Compound & Space group & System & lab value & Method & Remark & Result \\
\hline
Nb2W5 & C2/m & -1.5% biaxial strain in the (010) plane & - & DFT (PBEsol) & - & first-shell Nb bond distance (max.) 2.775 Å; strain perpendicular to the (010) plane 1.375 % \\
TaAlO4 & P-4m2 & - & TaAlO4 (C2/m): volume 11.73 Å³/atom (diffraction) & DFT (PBEsol) & - & average volume per atom 10 Å^3/atom \\
BaAl2HfO6 & P4/mmm & at 5 GPa & - & DFT (PBEsol) & without LO-TO splitting & maximum zone-center phonon frequency (no LO-TO splitting) 886 1/cm \\
NiPd2CoGe4 & Pm & - & - & MACE-MPA-0 (machine-learned potential) & - & polycrystalline shear modulus in the Voigt-Reuss-Hill approximation 47.53 GPa; Young's modulus (Voigt–Reuss–Hill average) 126.6 GPa \\
AlGaPSb & P3m1 & - & - & DFT (PBE) & - & average volume per atom 25 Å^3/atom \\
Sc2O2S & P6_3/mmc & +1% uniaxial strain along [1-100] & unstrained Sc2O2S (hexagonal, P63/mmc): a = 3.527 Å & DFT (PBEsol) & - & cell parameter a 3.532 Å; unit-cell edge length c 12.43 Å; density 3.834 g/cm^3; average nearest-neighbor distance ⟨dNN⟩ 2.213 Å; shortest bond length from Sc to its first coordination sphere 2.093 Å; first-shell Sc bond distance (max.) 2.145 Å \\
ZnSiN2 & R-3m & - & - & DFT-LDA & - & electron effective mass 0.42 m_0 \\
Ti2SrBaO6 & Amm2 & - & - & rev-vdW-DF2 & doubtful & mh* (harmonic average over directions) 1.139 m_0 \\
MoW & R-3m & - & - & DFT (PBEsol) & - & average volume per atom 16 Å^3/atom \\
MgGeAs2 & I-42d & on the lattice of CdGeAs2 & - & DFT (r2SCAN) & - & electron effective mass 0.09 m_0 \\
Ga4C & Pm-3m & - & - & DFT-LDA & - & average volume per atom 15 Å^3/atom \\
ZrTiO4 & I-4m2 & - & ZrTiO4 (alloy, Pbcn): highest zone-centre phonon 799 cm⁻¹ (Raman spectroscopy) & DFT (PBE) & without LO-TO splitting & maximum zone-center phonon frequency (no LO-TO splitting) 636 1/cm \\
Pb6ZnNi2Ca2 & Cmcm & - & - & DFT (PBE) & - & calculated E_CBM − E_VBM over the mesh k-points only (may exceed the true Eg, taken as 0 if below 0.1 eV) 0.00 eV \\
SnGeBi4Te8 & - & 2D sheet, +2% uniaxial strain in its plane, at right angles to a shortest lattice vector & - & DFT (PBEsol) & - & resulting in-plane strain in the transverse direction -0.484 % \\
MoW2VSi8 & P2/m & +2% biaxial strain in the (010) plane & - & DFT (r2SCAN) & - & calculated E_gap 0.0 eV \\
InFeSrF7 & C2/c & - & - & DFT (r2SCAN) & - & maximum atom-resolved spin moment 3.690 μB \\
In2O3 & R-3 & - & - & SevenNet-l3i5+D3(BJ) (machine-learned potential) & - & E − E(R-3c) 72.42 meV atom⁻¹ \\
TiYO3 & R-3c & - & - & SevenNet-l3i5 (machine-learned potential) & - & formation enthalpy -3.1 eV per atom \\
SnPbO2 & P4mm & - & - & rev-vdW-DF2 & - & average volume per atom 19 Å^3/atom \\
AlB2-type MgB2 & P6/mmm & +4.5% uniaxial strain along [1-100] & - & PBEsol+D3(BJ) & without LO-TO splitting & maximum zone-center phonon frequency (no LO-TO splitting) 696 1/cm \\
YGaN2 & R-3m & - & - & WC & - & electron effective mass 0.40 m_0 \\
PdTaGe & P4/nmm & - & - & PET-MAD-S 1.6 (machine-learned potential) & - & single-crystal elastic constant C44 1.11 GPa; Voigt-Reuss-Hill Poisson ratio ν_VRH 0.439 \\
SiGe & I-4m2 & -0.8% biaxial strain in the (001) plane & Si0.5Ge0.5 (diamond-type random alloy, Fd-3m): highest zone-centre phonon 490 cm⁻¹ (film, 300 K, Raman scattering) & GFN1-xTB (tight binding) & without LO-TO splitting & maximum zone-center phonon frequency (no LO-TO splitting) 439 1/cm \\
MoCr2 & Fd-3m & - & - & DFT-LDA & - & N(E) within ~0.2 eV of EF 1.615 states/eV per atom \\